Simulation summary

At the r2SCAN level, Heusler GaTiCo₂ shows a volume of 12.3 Å³ per atom. Measurements on GaTiCo2 (Fm-3m) find a volume of 12.47 Å³/atom (diffraction). According to PBEsol, TaKO₃ (space group Pm3̄m, No. 221) has a calculated band gap of 2.13 eV. Measurements on TaKO3 (Pm-3m) find a band gap of 3.5 eV (perovskite, approximate). At the r2SCAN+D3 level, α-CsCl shows a formation energy of -2.32 eV per atom. In experiments on it, the formation enthalpy is -443.04 kJ/mol (298 K). At the B3LYP level, CuN₃ (space group I4₁/a, No. 88) shows a static dielectric constant of 3.3. Experiment gives CuN3 (I41/a) a static permittivity of 9.3. At the r2SCAN+rVV10, corrected for spin-orbit coupling level, SnGeS₃ (space group P2₁/c, No. 14) shows a formation energy of -0.45 eV per atom. At the evGW0 level, NbCsB₂O₆ (space group Pmn2₁, No. 31) (on the r2SCAN structure) shows a calculated least direct gap of 6.52 eV. At the HSE06 with spin-orbit coupling level, yellow-phase SnCsI₃ (on the r2SCAN+rVV10 structure) shows a calculated least direct gap of 2.57 eV. At the PBEsol level, NaInTe₂O₆ (space group Pbca, No. 61) shows a lattice constant a of 8.108 Å, a lattice constant b of 13.614 Å and a lattice constant c of 10.745 Å. Experimentally, NaInTe2O6 (Pbca) has a = 8.265, b = 13.568, c = 10.673 Å (298 K, diffraction, on the paper's own axes).